Simulation summary

compound & space group & case & experiment & theory & remark & E$_{vac}$ − E$_{VBM}$ [eV] \\
\hline
MnTeMoO$_{6}$ & #18 & atomically thin sheet, 2-layer stack & - & hybrid DFT (HSE06) & not the ground state & 7.53 \\
Li$_{2}$HCl(11$\bar{2}$0) surface & #166 & 15.0 Å thick film & - & DFT (LDA) & - & 5.61 \\
AgBS2 & - & (100) film, about 13 Å thick (on the ordered crystal's own axes), with O for the outermost S & - & hybrid DFT (HSE06) & - & 6.32 \\
Mo$_{3}$Re$_{2}$S$_{7}$Te$_{3}$ & #8 & atomically thin sheet, 1L nanosheet & - & SOGGA & doubtful & 4.91 \\
Cs$_{5}$H$_{4}$Br(010) surface & #12 & 9.1 Å thick film & - & BEEF-vdW & - & 3.50 \\
rock-salt SnSe & Fm-3m & (110) surface, 8.4 Å film & SnSe (orthorhombic (GeS-type, Pnma)): ionisation energy = 4.92 eV ((100) face, XPS secondary cut-off) & revTPSS & - & 4.48 \\
Ta2SnO6 & C2/m & (010) surface, 5.8 Å film & - & hybrid DFT (HSE06) & - & 6.55 \\
CoTeI & C2/m & sheet, 2 layers & - & r2SCAN+rVV10 & - & 5.08 \\
NaMnCl3 & R-3 & (10-11) surface, 10.8 Å film & - & hybrid DFT (HSE06) & - & 6.96 \\
AcBr$_{2}$I(001) surface & #63 & 9.5 Å thick film & - & hybrid DFT (HSE06) & - & 7.37 \\
BeCN2 & I-4m2 & (100) surface, 5.9 Å film & - & MGGAC & - & 6.51 \\
ZnAlNO & Pca21 & (100) surface, 8.2 Å film & - & DFT (r2SCAN) & - & 5.70 \\